First-principles data

[DFT (r2SCAN)] RhCo4 (space group I4/mmm), (101)-oriented surface, film thickness 10.1 Å: E_vac − EF = 4.49 eV
[hybrid DFT (HSE06)] Nb5Se4 (space group I4/m), Ga-for-Nb substitution (Ga_{Nb}) (7-fold site), substituted fraction x = 1/15: D(E) averaged from about 0.4 eV below to about 0.4 eV above EF = 0.383 states/eV per atom
[DFT (r2SCAN)] Ba3V2O8 (space group R-3m), H-for-O substitution (H_{O}) (5-fold site), substituted fraction x = 1/16 (remark: doubtful): computed widest band gap in the vicinity of the Fermi level = 2.886 eV [lab value: undoped Ba3V2O8 (R-3m): band gap = 3.8 eV (powder, diffuse reflectance)]
[DFT (r2SCAN)] CaRuO3 (space group Pnma), (001) surface, 7.9 Å film: mean nearest-neighbor separation = 2.004 Å, slab thickness between the outermost nuclei = 7.140 Å, closest atom–atom distance = 1.838 Å
[DFT (r2SCAN)] Mg2AuZn3 (space group R-3m), Cd-for-Mg substitution (Cd_{Mg}), substituted fraction x = 1/8: substitution energy E_sub = 0.50 eV
[hybrid DFT (HSE06)] CdHg2Zn2Te5 (space group R3m), (010) surface, 4.5 Å film: computed bandgap = 2.51 eV
[DFT (r2SCAN)] CaMgSc4O8 (space group R3m), neutral missing O atom (v_{O}) (next to 4 Sc), relative to the pure elements, supercell of 28 atoms: E_form = 7.13 eV
[rVV10] 2H-TaSe2 (space group P6_3/mmc), Cu-for-Ta substitution (Cu_{Ta}), substituted fraction x = 1/8: D(E) averaged from about 0.4 eV below to about 0.4 eV above EF = 0.554 states/eV per atom
[hybrid DFT (HSE06)] La2Pt3AuAl4 (space group P-4m2), neutral Au vacancy, 40-atom cell, from the pure elements (remark: doubtful: it includes the strain energy of another functional's geometry): E_form = 1.16 eV
[DFT (r2SCAN)] Ca3AuSn3Ge2 (space group P-62m): D(E) averaged from about 0.2 eV below to about 0.2 eV above EF = 0.384 states/eV per atom
[MACE-MPA-0+D3(BJ) (machine-learned potential)] K2Li2SnTe4 (space group Fmm2): V/N = 30.9 Å^3/atom
[HISS] Mg2Cu3P (space group P63/mmc), (10-10) surface, 8.6 Å film (remark: doubtful: the k-mesh, or the interpolation on it, may be too coarse): E_vac − EF = 3.79 eV
[MS-B86bl] Zr3NbPd2, (110)-oriented slab, parent-cubic {110} orientation, with a thickness of about 10 Å: D(E) averaged from about 0.2 eV below to about 0.2 eV above EF = 1.256 states/eV per atom
[DFT-PBEsol] Sc2Ge2Te5 (space group Cm): bulk elastic modulus = 44 GPa
[DFT (r2SCAN)] LaCrF6 (space group Fm-3m): V/N = 19.0 Å^3/atom
[HSE06+D3(BJ)] rhombohedral Bi2Te3, Si-for-Bi substitution (Si_{Bi}), substituted fraction x = 1/14: computed widest band gap in the vicinity of the Fermi level = 0.634 eV, computed occupied-unoccupied gap = 0.000 eV [lab value: undoped Bi2Te3 (rhombohedral, R-3m): band gap = 0.14 eV (ceramic, 300 K, FTIR optical absorption)]
[PBE0@PBE] tetragonal BiOCl (space group P4/nmm), sheet, 2 layers: electron affinity = 4.18 eV
[hybrid DFT (HSE06)] Sr2RuAlO6 (space group Fm-3m), La-for-Sr substitution (La_{Sr}), substituted fraction x = 1/8 (remark: not the ground state): computed widest band gap in the vicinity of the Fermi level = 1.490 eV, computed occupied-unoccupied gap = 0.000 eV, total spin moment ms of the cell = 11 μB, maximum site-projected spin moment = 1.897 μB
[hybrid DFT (HSE06)] TaCo2Al5 (space group I4/mmm): D(E) averaged from about 0.4 eV below to about 0.4 eV above EF = 0.128 states/eV per atom
[optB88-vdW] TiNb2Si2 (space group P4/mbm), In substituting for Si, 1 in 12: D(E) averaged from about 0.4 eV below to about 0.4 eV above EF = 0.395 states/eV per atom
[vdW-DF-cx] Sc2ZrS3 (space group P6_3/mmc), neutral Sc self-interstitial (Sc_{i}), relative to the pure elements, supercell of 36 atoms (remark: doubtful: it includes the strain energy of another functional's geometry): E_form = 3.40 eV
[BLYP] MgV2Ir3 (space group P4/mmm), (101)-oriented surface, film thickness 8.2 Å: D(E) averaged from about 0.2 eV below to about 0.2 eV above EF = 0.861 states/eV per atom
[DFT-PBEsol] Hf5MnFe4 (space group P4/mmm): V/N = 14.9 Å^3/atom
[r2SCAN+D3(BJ)] BiGaTeO6 (space group P312), Al-for-Ga substitution (Al_{Ga}), substituted fraction x = 1/6: computed widest band gap in the vicinity of the Fermi level = 2.902 eV, computed occupied-unoccupied gap = 2.902 eV [lab value: undoped BiGaTeO6 (P312): band gap = 3.49 eV (298 K, UV-vis diffuse reflectance)]
[hybrid DFT (HSE06)] Rh2CuAl8 (space group C2/m), (010)-oriented surface, film thickness 6.8 Å: E_vac − EF = 4.39 eV
[DFT-PBEsol] Ir5Rh3 (space group P4/mmm), Ag substituting for Rh (site 2 of 2), 16.7% Ag: D(E) averaged from about 0.4 eV below to about 0.4 eV above EF = 1.110 states/eV per atom
[rMS-RPBEl] MnAl6 (space group Cmcm), Li substituting for Al (site 1 of 3), 1 in 24: D(E) averaged from about 0.4 eV below to about 0.4 eV above EF = 0.385 states/eV per atom
[SOGGA] Ni6SnSe2 (space group Cm), Ga-for-Sn substitution (Ga_{Sn}), substituted fraction x = 1/4 (remark: doubtful: it includes the strain energy of another functional's geometry): substitution energy E_sub = -0.39 eV
[PET-OMat-S (machine-learned potential)] Cr2AlC (space group R3m), (11-20)-oriented surface, film thickness 5.6 Å: surface formation energy = 2.64 J m⁻²
[r2SCAN+D3(BJ)] Zn2PBr (space group I-42d), neutral H interstitial (H_{i}), relative to the pure elements, supercell of 32 atoms (remark: doubtful: it includes the strain energy of another functional's geometry): E_form = 1.76 eV
[PBEsol+D3(BJ)] CsIn5S8 (space group C2/m), Cl substituting for S (site 3 of 4), 12.5% Cl: computed widest band gap in the vicinity of the Fermi level = 1.037 eV, computed occupied-unoccupied gap = 0.000 eV
[r2SCAN+SOC] Ti10Ga6C (space group P-31m), Zn-for-Ga substitution (Zn_{Ga}), substituted fraction x = 1/18: D(E) averaged from about 0.4 eV below to about 0.4 eV above EF = 0.862 states/eV per atom